Simulation summary

PBE+D3(BJ) gives tungsten molybdenum telluride (WMoTe₄) (Pmn2₁) (-0.5% biaxial strain in the (001) plane) a theoretical band gap Eg of 0.00 eV. Measurements on SnSSe (alloy, P-3m1) find a band gap of 1.59 eV (nanostructure, diffuse reflectance). HSE06@PBE predicts that Janus SnSSe (+0.75% biaxial strain in the (0001) plane) has a theoretical band gap Eg of 1.39 eV. r²SCAN+rVV10 gives WSe₃ (tungsten triselenide) (P6/mmm) a theoretical band gap Eg of 0.00 eV. HSE06@PBE gives Zn₂SnGeO₆ (R3) (+1.5% biaxial strain in the (0001) plane) a theoretical band gap Eg of 3.45 eV. Experiment gives unstrained SiC (2H, P63mc) a band gap of 3.3 eV. GFN1-xTB (tight binding) gives SiC (P3m1) (+1.12% shear strain between [0001] and [1-100]) a theoretical band gap Eg of 2.20 eV. HSEsol predicts that ZnCdSeTe (Pmm2) (+2% uniaxial strain along [010]) has a theoretical band gap Eg of 1.41 eV. optB88-vdW gives Al₅In₃P₂As₂Sb₄ (Cm) (+1.6% biaxial strain in the (010) plane) a theoretical band gap Eg of 0.31 eV. Measurements on unstrained BaTiO3 (Pm-3m) find a band gap of 3.41 eV (thermal gap from high-temperature equilibrium conductivity (above 600 C), conductivity minimum vs PO2). GW (G0W0@PBEsol) gives cubic perovskite barium titanium oxide (+2% biaxial strain in the (111) plane, other dimensions held) a theoretical band gap Eg of 2.86 eV. r2SCAN meta-GGA gives Fe₂S₃ (iron sesquisulfide) (R3̄c) (+3% uniaxial strain along [0001]) a theoretical band gap Eg of 0.00 eV. GW (G0W0@LDA) gives tetragonal PbTiO3 (P4mm) a theoretical band gap Eg of 3.20 eV. When Mn2AlB2 (Cmmm) is measured, the band gap is 0 eV (metallic, no gap). WC predicts that manganese aluminum boride MAB phase has a theoretical band gap Eg of 0.00 eV. GGA-PBEsol predicts that hafnium titanium nitride (Hf₂Ti₃N₅) (Immm) (+0.8% biaxial strain in the (001) plane) has a theoretical band gap Eg of 0.00 eV. HSE06 hybrid DFT gives HfSiSe (hafnium silicon selenide) (P4/nmm) (on the lattice of HfSiTe) a theoretical band gap Eg of 0.00 eV. r2SCAN meta-GGA gives the Ni-In compound Ni₂In₃ (P3̄m1) (at 3 GPa) a theoretical band gap Eg of 0.00 eV. r2SCAN meta-GGA predicts that WMoAl10 (P312) (+0.75% uniaxial strain along [1-100]) has a theoretical band gap Eg of 0.00 eV. HSE06@PBE gives SnGeP₂ (R3m) a theoretical band gap Eg of 0.78 eV.